We ran rev-vdW-DF2 on SnPtS4 (space group No. 156) (-3% biaxial strain in the (0001) plane) and found that its directional harmonic mean hole mass ⟨1/m_h*⟩⁻¹ is 1.409 m₀, its elastic strain energy is 22.27 meV per atom and its mean in-plane stress σ_∥ (positive = tensile) is -5.716 GPa.

We ran DFT-r2SCAN on Cs2YBiS4 (space group No. 10) and found that its average volume per atom is 30.0 Å³/atom.

When Au4In3Sn3 (space group No. 13) is calculated with DFT-PBEsol, the average volume per atom is 23.3 Å³/atom.

We ran PET-OMat-S (machine-learned potential) on Ga4AlBP6 (space group P3m1) and found that its shear modulus (VRH average) is 51.70 GPa, its aggregate Young's modulus Y (VRH) is 128.7 GPa, its single-crystal elastic constant C11 is 153.1 GPa, its single-crystal elastic constant C12 is 49.27 GPa, its single-crystal elastic constant C13 is 41.01 GPa and its single-crystal elastic constant C33 is 187.5 GPa.

We ran DFT-PBEsol on La2Sn2O7 pyrochlore (-1.5% uniaxial strain along [110]) and found that its computed E_g (direct) is 2.849 eV. When unstrained La2Sn2O7 (pyrochlore, Fd-3m) is measured, the band gap is 4.5 eV.

When P4SO7 (space group No. 2) is calculated with r2SCAN+D4 (remark: doubtful: it includes the strain energy of another functional's geometry), the heat of formation is -1.76 eV atom⁻¹.

We ran DFT-r2SCAN on HfRuRhIn (space group No. 129) and found that its average volume per atom is 16.5 Å³/atom.

When C4H6N4O3S2 (space group No. 2) (-1% biaxial strain in the (100) plane) is calculated with PET-MAD-S 1.6+D3(BJ) (machine-learned potential), the average volume per atom is 10.5 Å³/atom. As measured, unstrained C4H6N4O3S2 (P-1) has a volume of 10.81 Å³/atom (100 K, diffraction).

We ran MS2 on BaRu2Sb2 (space group I4/mmm) (remark: doubtful: it includes the strain energy of another functional's geometry) and found that its heat of formation is -0.46 eV atom⁻¹.

When AlB4N5 (space group No. 119) (-1.5% biaxial strain in the (100) plane, other dimensions held) is calculated with DFT (LDA), the conduction-band effective mass is 0.51 m₀.

When C5H5ClIN (space group No. 11) is calculated with HSE06+D3, the average volume per atom is 14.5 Å³/atom. Experimentally, C5H5ClIN (P21/m) has a volume of 14.63 Å³/atom (295 K, diffraction).

We ran PET-OMat-S+D3(BJ) (machine-learned potential) on C56H62Sn2 (space group No. 2) and found that its heat of formation is -0.06 eV atom⁻¹.

We ran TM on Ti3Ni (space group No. 139) (remark: doubtful: it includes the strain energy of another functional's geometry) and found that its heat of formation is -0.04 eV atom⁻¹.

We ran r2SCAN+D3(BJ) on TeAsI (space group No. 156) and found that its directional harmonic mean hole mass ⟨1/m_h*⟩⁻¹ is 0.510 m₀, its shear modulus (VRH average) is 15.77 GPa, its aggregate Young's modulus Y (VRH) is 39.15 GPa, its single-crystal elastic constant C11 is 71.32 GPa and its single-crystal elastic constant C12 is 18.39 GPa.

When SrSn5Te6 (space group C2/m) is calculated with LAK, the computed bandgap is 0.57 eV.

When Ti2RhNi8 (space group C2/m) (on the lattice of V2RhNi8) is calculated with DFT-r2SCAN, the D(E) averaged from about 0.4 eV below to about 0.4 eV above E_F is 1.049 states/eV per atom.